DFT results

1. LiGa3O5 (C2/m, No. 12): HSE06 calculated band gap 4.51 eV
2. CuSbI (P-3m1): HSE06 calculated band gap 1.60 eV
3. FeN (F-43m): r2SCAN calculated band gap 0.12 eV
4. tetragonal strontium titanate: r2SCAN calculated band gap 2.31 eV; vs experiment: band gap 3.26 eV (perovskite, single crystal, 3 K, optical absorption)
5. NaLaTe2 (R-3m, No. 166): r2SCAN calculated band gap 1.86 eV
6. hafnium dichloride (HfCl2) (R-3m, No. 166): HSE06+D3 calculated band gap 1.37 eV
7. Ba2CaScSi2 (P-4m2, No. 115): PBE calculated band gap 0.00 eV
8. perovskite-type LaRh3B: r2SCAN calculated band gap 0.00 eV; vs experiment: band gap 0 eV (a metal, no gap)
9. ZnSc2S4 thiospinel: DD-RSH-CAM with spin-orbit coupling calculated band gap 2.00 eV; vs experiment: band gap 2.07 eV (powder, diffuse reflectance)
10. ErNi2Sn (P6_3/mmc, No. 194): r2SCAN (remark: 4f levels left out) calculated band gap 0.00 eV
11. Ti2BCl2 (R-3m, No. 166): rev-vdW-DF2 calculated band gap 0.00 eV
12. NaSrAs (P-62m, No. 189): HSE06 calculated band gap 1.60 eV
13. monoclinic Na3Sc2(PO4)3 (C2/c, No. 15), start: r²SCAN: GW (G0W0 from r2SCAN) calculated band gap 8.61 eV
14. HgFe12O13Cl12 (Pm): r2SCAN+U+rVV10 calculated band gap 2.15 eV
15. ScRh3V4O16 (C2/m, No. 12): r2SCAN calculated band gap 1.18 eV
16. Ba3GeO5 (I4/mcm): r2SCAN calculated band gap 3.65 eV